Computed values

Q: What does r²SCAN give for GaIrEr (space group Pnma, orthorhombic)?
A: The formation enthalpy is -0.99 eV atom⁻¹.

Q: What does r²SCAN give for Fe5P4O16 (space group P-1, triclinic)?
A: The formation enthalpy is -2.06 eV atom⁻¹.

Task: estimate the r2SCAN+rVV10 result for HgCu2SiSe3S (space group Pmn21, orthorhombic).
Answer: formation enthalpy -0.38 eV atom⁻¹

Task: estimate the r2SCAN+rVV10 result for Sc3SnO (space group Pm-3m).
Answer: formation enthalpy -1.66 eV atom⁻¹

Q: What does r²SCAN give for B1 ScSb?
A: The formation enthalpy is -1.12 eV atom⁻¹.
In the lab, ScSb (Fm-3m) shows a formation enthalpy of -224 kJ/mol (298 K, direct synthesis calorimetry).

Task: estimate the r²SCAN result for CoYGe (space group Pnma, orthorhombic).
Answer: formation enthalpy -0.63 eV atom⁻¹

Task: estimate the r²SCAN result for Ni2HgSe3 (space group P-3m1, trigonal).
Answer: formation enthalpy -0.34 eV atom⁻¹

Q: What does r2SCAN+rVV10 give for Mg2HgCdS4 (space group I-42m)?
A: The formation enthalpy is -1.07 eV atom⁻¹.

Task: estimate the r2SCAN+rVV10 result for PbGe3Se4 (space group Pmn21, orthorhombic).
Answer: formation enthalpy -0.31 eV atom⁻¹

Task: estimate the rev-vdW-DF2 result for N8S15TeAs8F48 (space group Cm, monoclinic).
Answer: formation enthalpy -1.45 eV atom⁻¹

Q: What does HSE give for Ca6ScCrB6O18 (space group R-3, rhombohedral)?
A: The formation enthalpy is -2.93 eV atom⁻¹.

Task: estimate the GGA-PBEsol result for CrNb36Si23 (space group Pmm2, orthorhombic).
Answer: formation enthalpy -0.67 eV atom⁻¹

Task: estimate the r²SCAN result for Co4Fe3Ge (space group P4/mmm, tetragonal).
Answer: formation enthalpy -0.21 eV atom⁻¹

Task: estimate the r²SCAN result for Zn3WO6 (space group R3).
Answer: formation enthalpy -1.88 eV atom⁻¹

Q: What does r2SCANh give for In15Ca8SbO32 (space group R-3m, rhombohedral) (non-spin-polarized)?
A: The formation enthalpy is -2.20 eV atom⁻¹.

Task: estimate the r2SCAN+rVV10 result for GeAsSe (space group Pnna, orthorhombic).
Answer: formation enthalpy -0.20 eV atom⁻¹

Q: What does r²SCAN give for MgZnGe (space group Pnma)?
A: The formation enthalpy is -0.14 eV atom⁻¹.

Task: estimate the r2SCAN+rVV10 result for La4Bi2O (space group P4/nmm).
Answer: formation enthalpy -1.64 eV atom⁻¹

Q: What does r2SCAN+rVV10 give for Rb5As2Br2 (space group C2/m)?
A: The formation enthalpy is -1.12 eV atom⁻¹.

Q: What does r²SCAN give for CaHf15Ge16 (space group Cm)?
A: The formation enthalpy is -0.66 eV atom⁻¹.

Task: estimate the r²SCAN result for Tl3CO3F (space group P63/m, hexagonal).
Answer: formation enthalpy -1.39 eV atom⁻¹

Task: estimate the r²SCAN result for Co4Fe (space group I4/m, tetragonal).
Answer: formation enthalpy 0.00 eV atom⁻¹

Q: What does r2SCAN+rVV10 give for ZnSbO2Cl (space group P21/m, monoclinic)?
A: The formation enthalpy is -1.49 eV atom⁻¹.

Task: estimate the HSEsol result for beta-HgS (space group F-43m, cubic).
Answer: formation enthalpy -0.27 eV atom⁻¹
In experiments on it, the formation enthalpy is -53.6 kJ/mol (black, cubic).